DFT results

Task: estimate the hybrid DFT (HSE06) result for rhombohedral Rb3TbCl6 (#146) (remark: 4f levels left out).
Answer: calculated least direct gap 6.59 eV

Q: What does hybrid DFT (HSE06) give for monoclinic Hg2SO3F2 (#6)?
A: The calculated least direct gap is 3.80 eV.

Q: What does hybrid DFT (HSE06) give for orthorhombic Ca5In2Sb6 (#55)?
A: The calculated least direct gap is 0.65 eV and the calculated band gap with spin-orbit coupling is 0.56 eV.
When Ca5In2Sb6 (Pbam) is measured, the optical gap is 0.64 eV (Ca5Ga2As6 type, optical absorption) and the band gap is 0.64 eV (orthorhombic).

Task: estimate the DFT (PBEsol) result for double perovskite Ba2YSbO6.
Answer: calculated least direct gap 3.96 eV

Q: What does r²SCAN+rVV10 give for tetragonal Ba3Zr2S7 (#139)?
A: The calculated least direct gap is 1.10 eV.
In the lab, Ba3Zr2S7 (P42/mnm) shows a band gap of 1.28 eV (single crystal, 295 K, photoluminescence peak).

Task: estimate the r²SCAN+rVV10 result for monoclinic RbS3 (#5).
Answer: calculated least direct gap 1.65 eV

Task: estimate the hybrid DFT (HSE06) result for rhombohedral NaScS2 (#166).
Answer: calculated least direct gap 3.69 eV, density 2.73 g/cm³ and energy above competing phases -160 meV/atom

Q: What does hybrid DFT (HSE06) give for monoclinic Li2MgF4 (#12)?
A: The calculated least direct gap is 9.41 eV.

Task: estimate the hybrid DFT (HSE06) result for vacancy-ordered double perovskite thallium zirconium chloride (#225).
Answer: calculated least direct gap 4.71 eV

Task: estimate the hybrid DFT (HSE06) result for Ga4Se3S (R3m).
Answer: calculated least direct gap 1.83 eV

Q: What does r²SCAN+rVV10 give for NbICl4 (C2/c)?
A: The calculated least direct gap is 1.71 eV.

Task: estimate the r²SCAN+rVV10 result for orthorhombic Cs2SrH2F2 (#55).
Answer: calculated least direct gap 3.36 eV